Compound & Symmetry & Method & Calculated least direct gap [eV] & observed \\
\hline
hexagonal NaSnAs & P63mc, No. 186 & HSE06 & 1.00 & smallest direct gap 0.76 eV (powder, diffuse reflectance) \\